DFT results

DFT (r2SCAN) gives KOsO4 in I41/a an average volume per atom of 17.0 A^3/atom.

DFT (r2SCAN) predicts that LiGdO2 in R-3m has an average volume per atom of 12.7 A^3/atom.

DFT-PBE gives the chromium platinum germanide CrPt6Ge in I-42m, No. 121 an average volume per atom of 15.3 A^3/atom.

r2SCAN+U predicts that cobalt(III) oxide hydroxide (CoO(OH)) in Cm, No. 8 has an average volume per atom of 7.1 A^3/atom. Measurements on CoO(OH) (P63/mmc) find a volume of 7.77 Å³/atom (diffraction).

r2SCAN+rVV10 predicts that LiBaBi in Pnma has an average volume per atom of 32.0 A^3/atom.

DFT (r2SCAN) gives Fe2NiSi2 in C2/m an average volume per atom of 10.8 A^3/atom.

DFT (r2SCAN) predicts that the barium lead titanium oxide BaPbTi2O6 in R3m, No. 160 has an average volume per atom of 12.8 A^3/atom.

DFT (r2SCAN) gives the niobium molybdenum oxide NbMo3O11 in Cm, No. 8 an average volume per atom of 13.7 A^3/atom.

DFT (r2SCAN) predicts that sodium triniobate (NaNb3O8) in Pm-3m, No. 221 has an average volume per atom of 10.0 A^3/atom. Experiment gives NaNb3O8 (Pmmn) a volume of 14.05 Å³/atom (diffraction).

r2SCAN+rVV10 predicts that the potassium sodium platinum telluride KNaPtTe2 in C2/m, No. 12 has an average volume per atom of 29.5 A^3/atom.

DFT (r2SCAN) predicts that the Mo-Os-Ir compound MoOs2Ir in Cmcm, No. 63 has an average volume per atom of 14.4 A^3/atom.

DFT (r2SCAN) predicts that the sodium calcium zinc arsenide Na2CaZnAs2 in Pmc21, No. 26 has an average volume per atom of 21.9 A^3/atom.